Mn2Fe21B6 in Fm-3m, No. 225 / r2SCAN meta-GGA / volume 10.5 Å³/atom
Cd4BeSe5 in I-4 / r2SCAN meta-GGA / volume 26.0 Å³/atom
Lu2Mo2C3 in C2/m / r2SCAN meta-GGA / volume 14.0 Å³/atom
Zr2As3Se in P4mm, No. 99 / r2SCAN meta-GGA / volume 19.5 Å³/atom
yellow-phase RbSnI3 in Pnma / HSE06+D3 / volume 39.6 Å³/atom; vs measured: volume 41.84 Å³/atom (diffraction)
parkerite-type Ni3Bi2Se2 / r2SCAN+rVV10 / volume 19.1 Å³/atom; vs measured: volume 19.37 Å³/atom (diffraction)
RbIO3 (rubidium iodate) in R3m, No. 160 / HSE06+D3 / volume 17.9 Å³/atom; vs measured: RbIO3 (Pm-3m): volume 18.47 Å³/atom (diffraction)
LaInO in P4/nmm, No. 129 / HSE06 hybrid DFT / volume 23.9 Å³/atom
Cu5Zn2Si in I4/mmm, No. 139 / r2SCAN meta-GGA / volume 12.0 Å³/atom
spinel CdGa2O4 in Fd-3m / r2SCAN meta-GGA / volume 11.4 Å³/atom
CaCd2S3 in Imm2, No. 44 / r2SCAN+rVV10 / volume 26.8 Å³/atom
CsAcNb2O7 in P4/mmm, No. 123 / HSE06 hybrid DFT / volume 16.0 Å³/atom
Ti2TaSi2 in P4/mbm, No. 127 / r2SCAN meta-GGA / volume 15.2 Å³/atom
SrCaZn in P4/nmm, No. 129 / r2SCAN+rVV10 / volume 33.1 Å³/atom
La5Zn2 in C2/c, no spin / r2SCAN meta-GGA / volume 30.6 Å³/atom
Ca2IrPdI in P-6m2, No. 187 / r2SCAN meta-GGA / volume 26.9 Å³/atom